DFT results

compound  space group  system  measured  method  remark  result
α-GeSe  Pnma  two-dimensional (2D) nanosheet, N = 3 layers  GeSe (orthorhombic layered, Pnma): ionisation energy = 5.48 eV (XPS)  PW91  -  ionization energy 4.6 eV
Sn$_2$CuAu  P-3m1  -  -  PET-OMAD-S (machine-learned potential)  without LO-TO splitting  highest zone-center phonon frequency 208 cm-1
Rh  -  film, in (110) orientation,, thickness ≈ 8 Å  -  DFT-PBE  -  density of states within about 0.2 eV of the Fermi level 1.612 states/eV per atom
4H-SiC  -  -  SiC (cubic, F-43m): smallest direct gap = 6.0 eV (300 K)  PBE0@PBE  -  computed smallest direct gap 5.067 eV